PBEsol on HSE06 bands+SOC gives GeSiC2 in No. 115 (at 2.5 gigapascals) (remark: doubtful) a μ_n (directional avg., T = 300 K) of 1473 cm² V⁻¹ s⁻¹, a μ_n (⊥ c, T = 300 K) of 1111 cm² V⁻¹ s⁻¹, a μ_e along c at room temperature of 2198 cm² V⁻¹ s⁻¹, a direction-averaged hole drift mobility at room temperature of 407.4 cm² V⁻¹ s⁻¹, a μ_h,ab (300 K) of 409.9 cm² V⁻¹ s⁻¹ and a μ_h along c at room temperature of 402.5 cm² V⁻¹ s⁻¹. PBEsol on HSE06 bands+SOC gives GaAl2BP4 in No. 25 (at 3 gigapascals) (remark: doubtful) a μ_n (directional avg., T = 300 K) of 438.9 cm² V⁻¹ s⁻¹. PBEsol on HSE06 bands+SOC gives SnZnS2 (tin zinc sulfide) in No. 160 (-0.75% biaxial strain parallel to (0001)) a μ_n (directional avg., T = 300 K) of 16.14 cm² V⁻¹ s⁻¹, a mean electron mobility in the plane of strain at room temperature of 20.84 cm² V⁻¹ s⁻¹, an out-of-plane electron mobility at room temperature under in-plane strain of 6.747 cm² V⁻¹ s⁻¹, a direction-averaged hole drift mobility at room temperature of 37.95 cm² V⁻¹ s⁻¹, a mean μ_p within the strained plane at room temperature of 15.60 cm² V⁻¹ s⁻¹ and a component of the hole mobility tensor normal to the strained plane at room temperature of 82.67 cm² V⁻¹ s⁻¹. PBEsol on HSE06 bands+SOC gives ScInAl2N4 in R3m a μ_n (directional avg., T = 300 K) of 146.7 cm² V⁻¹ s⁻¹, a μ_n (⊥ c, T = 300 K) of 162.9 cm² V⁻¹ s⁻¹, a μ_e along c at room temperature of 114.2 cm² V⁻¹ s⁻¹, a mean electron mobility in the plane of strain at room temperature of 162.9 cm² V⁻¹ s⁻¹, an out-of-plane electron mobility at room temperature under in-plane strain of 114.2 cm² V⁻¹ s⁻¹ and a direction-averaged hole drift mobility at room temperature of 89.80 cm² V⁻¹ s⁻¹. PBEsol on HSE06 bands+SOC gives ZrAuIn in F-43m (-2.25% biaxial strain in the (111) plane) a μ_n (directional avg., T = 300 K) of 519.5 cm² V⁻¹ s⁻¹, a mean electron mobility in the plane of strain at room temperature of 491.6 cm² V⁻¹ s⁻¹, an out-of-plane electron mobility at room temperature under in-plane strain of 575.4 cm² V⁻¹ s⁻¹, a direction-averaged hole drift mobility at room temperature of 202.6 cm² V⁻¹ s⁻¹ and a mean μ_p within the strained plane at room temperature of 268.6 cm² V⁻¹ s⁻¹. PBEsol on HSE06 bands+SOC predicts that NaSnP (sodium tin phosphide) in No. 156 has a μ_n (directional avg., T = 300 K) of 201.5 cm² V⁻¹ s⁻¹, a μ_n (⊥ c, T = 300 K) of 229.8 cm² V⁻¹ s⁻¹, a μ_e along c at room temperature of 144.9 cm² V⁻¹ s⁻¹, a direction-averaged hole drift mobility at room temperature of 26.82 cm² V⁻¹ s⁻¹, a μ_h,ab (300 K) of 5.217 cm² V⁻¹ s⁻¹ and a μ_h along c at room temperature of 70.03 cm² V⁻¹ s⁻¹. As measured, ZnSe (F-43m) has an electron mobility of 530 cm²/(V s) (300 K, undoped) and an electron mobility of 600 cm²/(V s) (295 K). As measured, ZnSe (phase not stated) has a hole mobility of 28 cm²/(V s) (300 K, zincblende and wurtzite not distinguished). PBEsol on HSE06 bands+SOC gives wurtzite ZnSe a μ_n (directional avg., T = 300 K) of 737.3 cm² V⁻¹ s⁻¹, a μ_n (⊥ c, T = 300 K) of 713.8 cm² V⁻¹ s⁻¹, a μ_e along c at room temperature of 784.4 cm² V⁻¹ s⁻¹, a μ_n (∥ stress, 300 K) of 713.8 cm² V⁻¹ s⁻¹, an average electron mobility perpendicular to the stress at room temperature of 749.1 cm² V⁻¹ s⁻¹ and a direction-averaged hole drift mobility at room temperature of 62.92 cm² V⁻¹ s⁻¹. PBEsol on HSE06 bands+SOC gives SnGeO4 in No. 65 (-1.5% biaxial strain parallel to (001)) a μ_n (directional avg., T = 300 K) of 386.9 cm² V⁻¹ s⁻¹, a mean electron mobility in the plane of strain at room temperature of 343.8 cm² V⁻¹ s⁻¹ and an out-of-plane electron mobility at room temperature under in-plane strain of 473.2 cm² V⁻¹ s⁻¹. In experiments on unstrained BP (F-43m), the electron mobility is 40 cm²/(V s) (300 K). In experiments on unstrained BP (sphalerite, low-temperature, F-43m), the hole mobility is 70 cm²/(V s) (298 K). PBEsol on HSE06 bands+SOC predicts that wurtzite BP in P63mc (-3% biaxial strain in the (0001) plane) (remark: doubtful) has a μ_n (directional avg., T = 300 K) of 3602 cm² V⁻¹ s⁻¹, a mean electron mobility in the plane of strain at room temperature of 2942 cm² V⁻¹ s⁻¹, an out-of-plane electron mobility at room temperature under in-plane strain of 4922 cm² V⁻¹ s⁻¹, a direction-averaged hole drift mobility at room temperature of 2002 cm² V⁻¹ s⁻¹ and a mean μ_p within the strained plane at room temperature of 2214 cm² V⁻¹ s⁻¹. PBEsol on HSE06 bands+SOC gives Sc2InGaN4 (scandium indium gallium nitride) in No. 65 a μ_n (directional avg., T = 300 K) of 1401 cm² V⁻¹ s⁻¹, a mean electron mobility in the plane of strain at room temperature of 1318 cm² V⁻¹ s⁻¹ and an out-of-plane electron mobility at room temperature under in-plane strain of 1567 cm² V⁻¹ s⁻¹. PBEsol on HSE06 bands+SOC gives ScAlN2 in R-3m (at 16 GPa) a μ_n (directional avg., T = 300 K) of 704.8 cm² V⁻¹ s⁻¹, a μ_n (⊥ c, T = 300 K) of 681.6 cm² V⁻¹ s⁻¹, a μ_e along c at room temperature of 751.1 cm² V⁻¹ s⁻¹, a direction-averaged hole drift mobility at room temperature of 437.4 cm² V⁻¹ s⁻¹, a μ_h,ab (300 K) of 257.7 cm² V⁻¹ s⁻¹ and a μ_h along c at room temperature of 796.6 cm² V⁻¹ s⁻¹. PBEsol on HSE06 bands+SOC predicts that intermetallic LiNbOsPb in No. 216 has a μ_n (directional avg., T = 300 K) of 123.4 cm² V⁻¹ s⁻¹ and a direction-averaged hole drift mobility at room temperature of 123.7 cm² V⁻¹ s⁻¹.